Simulation summary

Ir3Si2 (space group P-3m1), (10-10) surface, ending in IrSi over IrSi and, on the other side, ending in Ir over IrSi by r2SCAN -> mean surface energy 2.48 J/m², mean tensile surface stress averaged over directions 2.7 N/m
monoclinic arsenic triselenide, hole self-trapping by r²SCAN+rVV10 (remark: no self-trapped carrier was found) -> trapping energy 0.00 eV
θ-Al2O3 (space group C2/m), Hf on Al's site next to N on O's site by r2SCAN -> transition level above valence band (+2/+1) -0.25 eV, transition level above valence band (+1/0) 0.79 eV, transition level above valence band (0/-1) 5.27 eV, transition level above valence band (-1/-2) 5.53 eV
NiV2S4 (space group C2/m), (20-1) surface, ending in S over VS by r2SCAN -> outer atoms move out from slab middle (S) 0.09 Å
Sr2ZnTeO6 (space group C2/m) by r2SCAN -> calculated band gap 2.4 eV [experiment: band gap 4.14 eV (powder, 298 K, diffuse reflectance)]
magnesium telluromolybdate (space group P2_12_12), vacancy on the oxygen sublattice, Wyckoff position 4c at (0.15, 0.28, 0.57), growth conditions giving the defect its lowest formation energy by r²SCAN+rVV10 with HSE06 band edges (remark: further charges may be stable) -> formation energy with Fermi level at valence band top (charge +2) -2.92 eV, formation energy with Fermi level at valence band top (charge +1) -0.19 eV, formation energy with Fermi level at valence band top (charge 0) 3.25 eV, formation energy with Fermi level at valence band top (charge -1) 6.80 eV, formation energy with Fermi level at valence band top (charge -2) 9.83 eV
CaYRh (space group I4mm) by r²SCAN+rVV10 -> nearest neighbours (Y–Rh) 2.84 Å, nearest neighbours (Ca–Rh) 3.05 Å
Sr6IrPd (space group C2/m) by r²SCAN+rVV10 -> calculated layer band gap 0.00 eV
KGdS2 (space group R-3m), (10-14) surface, ending in S over KGd by r²SCAN+rVV10 -> moment within spheres of topmost atoms (Gd) 6.96 μB
Ti2Cu3 (space group P4/nmm), Cu and Ti on each other's sites, charge: 0 by r2SCAN -> energy to exchange two nearby atoms 1.47 eV
Li2TaNbO6(10-10) surface (space group R3), terminated by 2 O over Li2TaNbO2, from the bulk band edges by r2SCAN -> electron affinity 3.4 eV
ordered Hg0.5Cd0.5Se(1 0 1) surface (space group I-42d), terminated by half a layer of Se over Hg, Se and Cd by r²SCAN+rVV10 -> outer atoms move out from slab middle (Se) -0.11 Å